Computed values

compound	symmetry	case	experimental value	theory	result
tetragonal Ir<sub>2</sub>RhPt	I4/mmm, no. 139	-	-	DFT-PBEsol	second-order elastic constant C<sub>13</sub> 249.0 GPa; second-order elastic constant C<sub>33</sub> 518.2 GPa; second-order elastic constant C<sub>44</sub> 216.5 GPa; direction-averaged ω<sub>p</sub> 8.659 eV; in-plane Drude plasma frequency 8.728 eV; c-axis Drude plasma frequency 8.520 eV
trigonal ordered In<sub>0.5</sub>Al<sub>0.5</sub>P	P3m1, no. 156	-0.8% biaxial strain parallel to (0001)	-	DFT-PBEsol	second-order elastic constant C<sub>13</sub> 43.55 GPa; second-order elastic constant C<sub>33</sub> 158.5 GPa; second-order elastic constant C<sub>44</sub> 29.68 GPa; E<sub>strain</sub> 1.485 meV/atom; average of the two in-plane principal stresses (tension taken as positive) -1.314 GPa; Poisson's ratio from the Hill-averaged bulk and shear moduli 0.298
NiAs-type PtSn	-	at p = 4 GPa	-	DFT-PBEsol	second-order elastic constant C<sub>13</sub> 113.2 GPa; second-order elastic constant C<sub>33</sub> 338.1 GPa; second-order elastic constant C<sub>44</sub> 73.74 GPa; Poisson's ratio from the Hill-averaged bulk and shear moduli 0.367; polycrystalline longitudinal sound velocity 4.181 km s⁻¹; v<sub>t</sub> (polycrystal) 1.914 km s⁻¹
TiNbC2	P-3m1	-	-	DFT-PBEsol	second-order elastic constant C<sub>13</sub> 129.6 GPa; second-order elastic constant C<sub>33</sub> 659.6 GPa; second-order elastic constant C<sub>44</sub> 130.6 GPa; direction-averaged ω<sub>p</sub> 4.630 eV; in-plane Drude plasma frequency 4.883 eV; c-axis Drude plasma frequency 4.079 eV
trigonal NiCuGa	P3m1, no. 156	-	-	DFT-r2SCAN	second-order elastic constant C<sub>13</sub> 106.3 GPa; second-order elastic constant C<sub>33</sub> 279.6 GPa; second-order elastic constant C<sub>44</sub> 48.25 GPa; direction-averaged ω<sub>p</sub> 5.965 eV; in-plane Drude plasma frequency 5.578 eV; c-axis Drude plasma frequency 6.672 eV
Li2CN2	I4/mmm	+2% uniaxial strain along [001]	-	DFT-PBEsol	second-order elastic constant C<sub>13</sub> 39.33 GPa; second-order elastic constant C<sub>33</sub> 150.2 GPa; second-order elastic constant C<sub>44</sub> 9.10 GPa; E<sub>strain</sub> 1.410 meV/atom; uniaxial stress (tension positive) 2.122 GPa; Poisson's ratio from the Hill-averaged bulk and shear moduli 0.341
hcp Mg	-	-	C13 21.8 GPa (hcp), C33 61.7 GPa (experimental value quoted from the AIP Handbook), C44 16.4 GPa (hcp, single crystal, 300 K)	DFT-r2SCAN	second-order elastic constant C<sub>13</sub> 21.39 GPa; second-order elastic constant C<sub>33</sub> 75.35 GPa; second-order elastic constant C<sub>44</sub> 22.00 GPa; direction-averaged ω<sub>p</sub> 7.377 eV; in-plane Drude plasma frequency 7.162 eV; c-axis Drude plasma frequency 7.789 eV
hexagonal close-packed Re	-	-	C13 206 GPa (single crystal, 298 K), C33 682.7 GPa (single crystal, 300 K), C44 162.5 GPa (single crystal, 300 K), Poisson's ratio 0.26 (hcp), longitudinal speed of sound 5.3 km/s, transverse speed of sound 2930 m/s, or 2.93 km/s (hcp)	DFT-PBEsol	second-order elastic constant C<sub>13</sub> 244.1 GPa; second-order elastic constant C<sub>33</sub> 714.1 GPa; second-order elastic constant C<sub>44</sub> 171.3 GPa; Poisson's ratio from the Hill-averaged bulk and shear moduli 0.301; polycrystalline longitudinal sound velocity 5.523 km s⁻¹; v<sub>t</sub> (polycrystal) 2.948 km s⁻¹
tetragonal GaYN<sub>2</sub>	P-4m2, no. 115	-	-	LAK	second-order elastic constant C<sub>13</sub> 118.5 GPa; second-order elastic constant C<sub>33</sub> 198.3 GPa; second-order elastic constant C<sub>44</sub> 36.21 GPa; Poisson's ratio from the Hill-averaged bulk and shear moduli 0.370; polycrystalline longitudinal sound velocity 6.002 km s⁻¹; v<sub>t</sub> (polycrystal) 2.729 km s⁻¹
hexagonal TaN	P6<sub>3</sub>/mmc, no. 194	-	-	DFT-PBEsol	second-order elastic constant C<sub>13</sub> 193.4 GPa; second-order elastic constant C<sub>33</sub> 672.4 GPa; second-order elastic constant C<sub>44</sub> 230.0 GPa; Poisson's ratio from the Hill-averaged bulk and shear moduli 0.241; polycrystalline longitudinal sound velocity 6.577 km s⁻¹; v<sub>t</sub> (polycrystal) 3.840 km s⁻¹
wurtzite BN	-	at p = 2.5 GPa	BN (cubic, F-43m) at ambient pressure: Poisson's ratio 0.15; BN (wurtzite, P63mc) at ambient pressure: longitudinal speed of sound 16000 m/s, or 16 km/s (orientational average, inelastic X-ray scattering), transverse speed of sound 11450 m/s (orientational average, inelastic X-ray scattering)	DFT-PBEsol	second-order elastic constant C<sub>13</sub> 65.60 GPa; second-order elastic constant C<sub>33</sub> 1068 GPa; second-order elastic constant C<sub>44</sub> 335.8 GPa; Poisson's ratio from the Hill-averaged bulk and shear moduli 0.126; polycrystalline longitudinal sound velocity 16.15 km s⁻¹; v<sub>t</sub> (polycrystal) 10.56 km s⁻¹
trigonal Ag<sub>2</sub>CuAl	P3m1, no. 156	-	-	DFT-PBEsol	second-order elastic constant C<sub>13</sub> 85.88 GPa; second-order elastic constant C<sub>33</sub> 209.3 GPa; second-order elastic constant C<sub>44</sub> 37.67 GPa; direction-averaged ω<sub>p</sub> 7.157 eV; in-plane Drude plasma frequency 7.252 eV; c-axis Drude plasma frequency 6.964 eV
Ca2PBr	R-3m	-	-	DFT-PBEsol	second-order elastic constant C<sub>13</sub> 21.42 GPa; second-order elastic constant C<sub>33</sub> 57.78 GPa; second-order elastic constant C<sub>44</sub> 20.99 GPa; Poisson's ratio from the Hill-averaged bulk and shear moduli 0.243; polycrystalline longitudinal sound velocity 4.800 km s⁻¹; v<sub>t</sub> (polycrystal) 2.796 km s⁻¹
trigonal AuCuIn<sub>2</sub>	P-3m1, no. 164	-	-	DFT-r2SCAN	second-order elastic constant C<sub>13</sub> 70.19 GPa; second-order elastic constant C<sub>33</sub> 139.3 GPa; second-order elastic constant C<sub>44</sub> 34.69 GPa; direction-averaged ω<sub>p</sub> 8.223 eV; in-plane Drude plasma frequency 8.418 eV; c-axis Drude plasma frequency 7.818 eV
rhombohedral AgBiS<sub>2</sub>	R-3m, no. 166	-	AgBiS2 (cation-disordered rock salt cubic, Fm-3m): longitudinal speed of sound 3047 m/s, transverse speed of sound 1476 m/s	DFT-PBEsol	second-order elastic constant C<sub>13</sub> 61.22 GPa; second-order elastic constant C<sub>33</sub> 87.58 GPa; second-order elastic constant C<sub>44</sub> 17.38 GPa; Poisson's ratio from the Hill-averaged bulk and shear moduli 0.375; polycrystalline longitudinal sound velocity 3.734 km s⁻¹; v<sub>t</sub> (polycrystal) 1.670 km s⁻¹
rhombohedral GaBP<sub>2</sub>	R3m, no. 160	-	-	PBE+D3(BJ)	second-order elastic constant C<sub>13</sub> 47.54 GPa; second-order elastic constant C<sub>33</sub> 284.4 GPa; second-order elastic constant C<sub>44</sub> 73.33 GPa; Poisson's ratio from the Hill-averaged bulk and shear moduli 0.201; hardness (Vickers, empirical estimate) 12.24 GPa; polycrystalline longitudinal sound velocity 7.563 km s⁻¹
rhombohedral ordered Sc<sub>0.5</sub>In<sub>0.5</sub>N	R-3m, no. 166	-	-	DFT-PBEsol	second-order elastic constant C<sub>13</sub> 102.0 GPa; second-order elastic constant C<sub>33</sub> 359.8 GPa; second-order elastic constant C<sub>44</sub> 85.15 GPa; Poisson's ratio from the Hill-averaged bulk and shear moduli 0.264; polycrystalline longitudinal sound velocity 7.213 km s⁻¹; v<sub>t</sub> (polycrystal) 4.085 km s⁻¹
trigonal AgCuSn<sub>2</sub>	P-3m1, no. 164	-	-	DFT-PBEsol	second-order elastic constant C<sub>13</sub> 55.73 GPa; second-order elastic constant C<sub>33</sub> 136.0 GPa; second-order elastic constant C<sub>44</sub> 40.35 GPa; direction-averaged ω<sub>p</sub> 7.520 eV; in-plane Drude plasma frequency 8.027 eV; c-axis Drude plasma frequency 6.387 eV
hexagonal NbC	P-6m2, no. 187	using the NbN cell parameters	unstrained NbC (Fm-3m): Poisson's ratio 0.227	DFT (LDA)	second-order elastic constant C<sub>13</sub> 199.1 GPa; second-order elastic constant C<sub>33</sub> 862.8 GPa; second-order elastic constant C<sub>44</sub> 67.99 GPa; Poisson's ratio from the Hill-averaged bulk and shear moduli 0.342; polycrystalline longitudinal sound velocity 8.168 km s⁻¹; v<sub>t</sub> (polycrystal) 4.002 km s⁻¹
ZrTaGe₂	R-3m	-	-	DFT-r2SCAN	second-order elastic constant C<sub>13</sub> 111.6 GPa; second-order elastic constant C<sub>33</sub> 188.9 GPa; second-order elastic constant C<sub>44</sub> 106.6 GPa; Poisson's ratio from the Hill-averaged bulk and shear moduli 0.290; polycrystalline longitudinal sound velocity 4.995 km s⁻¹; v<sub>t</sub> (polycrystal) 2.714 km s⁻¹
tetragonal YAg<sub>2</sub>	I4/mmm, no. 139	-	-	DFT-PBEsol	second-order elastic constant C<sub>13</sub> 68.79 GPa; second-order elastic constant C<sub>33</sub> 150.7 GPa; second-order elastic constant C<sub>44</sub> 36.84 GPa; Poisson's ratio from the Hill-averaged bulk and shear moduli 0.332
hcp Y	-	-	C13 21 GPa (hcp, single crystal, 350 K), C33 76.9 GPa, C44 24.31 GPa (hcp, single crystal, 300 K), Poisson's ratio 0.243 (α), longitudinal speed of sound 4.1 km/s (293 K), transverse speed of sound 2420 m/s (α)	DFT-PBEsol	second-order elastic constant C<sub>13</sub> 24.14 GPa; second-order elastic constant C<sub>33</sub> 83.79 GPa; second-order elastic constant C<sub>44</sub> 26.02 GPa; Poisson's ratio from the Hill-averaged bulk and shear moduli 0.239; polycrystalline longitudinal sound velocity 4.064 km s⁻¹; v<sub>t</sub> (polycrystal) 2.381 km s⁻¹
rhombohedral AlBAs<sub>2</sub>	R3m, no. 160	-	-	DFT-PBEsol	second-order elastic constant C<sub>13</sub> 44.17 GPa; second-order elastic constant C<sub>33</sub> 227.8 GPa; second-order elastic constant C<sub>44</sub> 51.42 GPa; Poisson's ratio from the Hill-averaged bulk and shear moduli 0.229; hardness (Vickers, empirical estimate) 9.041 GPa; polycrystalline longitudinal sound velocity 6.303 km s⁻¹
TaNbSi	P3m1	-	-	DFT-PBEsol	second-order elastic constant C<sub>13</sub> 153.3 GPa; second-order elastic constant C<sub>33</sub> 269.8 GPa; second-order elastic constant C<sub>44</sub> 82.69 GPa; direction-averaged ω<sub>p</sub> 4.987 eV; in-plane Drude plasma frequency 5.291 eV; c-axis Drude plasma frequency 4.315 eV
hexagonal LaCu<sub>2</sub>	P6/mmm, no. 191	-	-	DFT-PBEsol	second-order elastic constant C<sub>13</sub> 56.92 GPa; second-order elastic constant C<sub>33</sub> 77.20 GPa; second-order elastic constant C<sub>44</sub> 23.98 GPa; Poisson's ratio from the Hill-averaged bulk and shear moduli 0.379; polycrystalline longitudinal sound velocity 3.693 km s⁻¹; v<sub>t</sub> (polycrystal) 1.632 km s⁻¹
rhombohedral MgTiSe<sub>3</sub>	R-3, no. 148	-	-	DFT-PBE	second-order elastic constant C<sub>13</sub> 40.18 GPa; second-order elastic constant C<sub>33</sub> 93.70 GPa; second-order elastic constant C<sub>44</sub> 24.40 GPa; Poisson's ratio from the Hill-averaged bulk and shear moduli 0.305; polycrystalline longitudinal sound velocity 4.543 km s⁻¹; v<sub>t</sub> (polycrystal) 2.407 km s⁻¹
trigonal ScAlGaN<sub>3</sub>	P3m1, no. 156	-	-	DFT-PBEsol	second-order elastic constant C<sub>13</sub> 93.89 GPa; second-order elastic constant C<sub>33</sub> 504.9 GPa; second-order elastic constant C<sub>44</sub> 118.4 GPa; Poisson's ratio from the Hill-averaged bulk and shear moduli 0.244; polycrystalline longitudinal sound velocity 8.946 km s⁻¹; v<sub>t</sub> (polycrystal) 5.203 km s⁻¹
trigonal PbAg<sub>2</sub>S<sub>2</sub>	P-3m1, no. 164	-	-	vdW-DF-C09	second-order elastic constant C<sub>13</sub> 58.34 GPa; second-order elastic constant C<sub>33</sub> 93.61 GPa; second-order elastic constant C<sub>44</sub> 32.55 GPa; Poisson's ratio from the Hill-averaged bulk and shear moduli 0.370; polycrystalline longitudinal sound velocity 3.650 km s⁻¹; v<sub>t</sub> (polycrystal) 1.658 km s⁻¹
WRuRhAl	P4mm	-	-	DFT-PBEsol	second-order elastic constant C<sub>13</sub> 214.7 GPa; second-order elastic constant C<sub>33</sub> 339.2 GPa; second-order elastic constant C<sub>44</sub> 169.5 GPa; direction-averaged ω<sub>p</sub> 6.042 eV; in-plane Drude plasma frequency 6.177 eV; c-axis Drude plasma frequency 5.762 eV
berndtite (SnS<sub>2</sub>)	P-3m1, no. 164	-3% biaxial strain parallel to (0001)	unstrained SnS2 (2H (also labelled 1T), trigonal berndtite, P-3m1): C33 39 GPa (single crystal, 295 K, rho*v_L^2 from time-domain Brillouin scattering velocity)	PBE+D3(BJ)	second-order elastic constant C<sub>13</sub> 14.54 GPa; second-order elastic constant C<sub>33</sub> 34.48 GPa; second-order elastic constant C<sub>44</sub> 8.70 GPa; E<sub>strain</sub> 20.79 meV/atom; average of the two in-plane principal stresses (tension taken as positive) -5.035 GPa; Poisson's ratio from the Hill-averaged bulk and shear moduli 0.262
AlB2-type VB<sub>2</sub>	P6/mmm, no. 191	-	-	DFT-PBEsol	second-order elastic constant C<sub>13</sub> 135.2 GPa; second-order elastic constant C<sub>33</sub> 512.5 GPa; second-order elastic constant C<sub>44</sub> 243.5 GPa; direction-averaged ω<sub>p</sub> 6.172 eV; in-plane Drude plasma frequency 5.881 eV; c-axis Drude plasma frequency 6.716 eV
ZrHfC	R3m	-	-	DFT-PBEsol	second-order elastic constant C<sub>13</sub> 70.90 GPa; second-order elastic constant C<sub>33</sub> 227.3 GPa; second-order elastic constant C<sub>44</sub> 49.97 GPa; direction-averaged ω<sub>p</sub> 3.956 eV; in-plane Drude plasma frequency 4.225 eV; c-axis Drude plasma frequency 3.353 eV